Experimentally, Ga5La3O14Sn (P321) has a band gap of 4.6 eV (langasite family). Within r²SCANh, Ga₅La₃O₁₄Sn [P321] is found to have a theoretical smallest direct gap of 5.071 eV.
Cd₂N₃Ta [C2/m] was studied in DFT-PBEsol, where its theoretical band gap equals 1.13 eV.
InPTeZn [R3m] was studied in DFT-PBEsol, where its elastic constant C33 equals 108.3 GPa, its elastic constant C44 equals 22.67 GPa, its Poisson's ratio (Hill average) equals 0.297, its longitudinal speed of sound in a polycrystal equals 4.236 km/s, its transverse speed of sound in a polycrystal equals 2.277 km/s and its elastic Debye temperature equals 253.9 K.
carbon diselenide [P4₂/mnm] (at 0.5 GPa) was studied in r²SCAN+D3(BJ), where its volume equals 28.5 Å³ per atom.
Within DFT-PBEsol, Ba₂LiO₆Ru [Fm-3m] is found to have a volume of 12.7 Å³ per atom.
Cu₃LuP₂ [P-3m1] was studied in r²SCAN+rVV10+SOC, where its density of states within about 0.2 eV of the Fermi level equals 0.066 states/eV per atom.
FeNi₄Pd₄ [C2/m] (biaxial ε∥ = -1%, (100) plane) was studied in SevenNet-l3i5 (machine-learned potential), where its energy relative to the unstrained cell equals 2.533 meV/atom and its mean in-plane stress, positive in tension equals -3.101 GPa.
Within hybrid DFT (HSE06), MnPdP [P-62m] (spins up-up-down) is found to have a density of states within about 0.2 eV of the Fermi level of 0.365 states/eV per atom, a spin polarisation near the Fermi level of 10.43 % and a largest spin moment on one atom of 3.942 μB.
In the lab, unstrained NbC (Fm-3m) shows a band gap of 0 eV (a metal, no gap). Within hybrid DFT (HSE06), rock-salt NbC [Fm-3m] (+2.25% shear strain between [110] and [001]) is found to have a theoretical band gap of 0.00 eV.
Al₄In₂PSb₅ [P3m1] was studied in DFT-PBEsol, where its theoretical band gap equals 0.00 eV.
Within hybrid DFT (HSE06), Ca₂MnS₃ [C2/m] (at 6 GPa) is found to have a net magnetic moment of 0.00 μB per atom.
Within DFT (r2SCAN), CoCuMoRh [F-43m] (remark: not the ground state) is found to have a density of states within about 0.2 eV of the Fermi level of 0.746 states/eV per atom, a mean Fermi velocity of 2.396 10⁵ m/s, a spin polarisation near the Fermi level of 61.52 %, a shear modulus (Hill average) of 36.21 GPa, a Young's modulus (Hill average) of 103.1 GPa and an elastic constant C11 of 231.0 GPa.
GePt₃ [P6₃/mmc] was studied in PET-OMat-S (machine-learned potential), where its volume equals 15.6 Å³ per atom.
Within HSE06+D3, F₅N₂P [P1] is found to have a theoretical smallest direct gap of 10.27 eV.
potassium thiogallate [I-42d] was studied in hybrid DFT (HSE06), where its volume equals 25.4 Å³ per atom.
Within DFT (r2SCAN), Cd₂CsLi₂RbTe₄ [C222] is found to have a transverse speed of sound in a polycrystal of 1.535 km/s and an elastic Debye temperature of 157.3 K.